Compound	Symmetry	Case	Method	Volume [Å³ per atom]	expt.
Ga4Sb3As	P3m1	-	N12	27.1	-
Pd8Ga	I4/mmm	-	optPBE-vdW	15.3	-
MgCdZn3S5	R3m, rhombohedral	ε_[1-100] = -1%, uniaxial	r2SCAN	21.2	-
AuAg	Pmma	-	CHGNet 0.3.0 (machine-learned potential)	18.0	-
cristobalite-type GeO2	P4_12_12, tetragonal	(110) biaxial strain, ε = +1%	LDA	13.9	unstrained GeO2 (P42/mnm): volume 9.26 Å³/atom (diffraction)
Cs4AuBr3	Cmmm, orthorhombic	-	HSE06	50.2	-
Cs2AgGaCl6	Fm-3m	-	PBEsol	26.1	-
CaScPt2	Amm2, orthorhombic	-	r2SCAN	20.4	-
Pt3Au2	P-3m1, trigonal	-	HISS	16.0	-
Lu3CuAg2O6	C2/m	-	PBEsol	15.0	-
cubic CaSiO3 perovskite	Pm-3m, cubic	(110) biaxial strain, ε = +4.5%	PBEsol	9.8	unstrained CaSiO3 (P-1): volume 12.56 Å³/atom (diffraction)
Zn3SSeTe	Imm2, orthorhombic	-	rev-vdW-DF2	24.1	-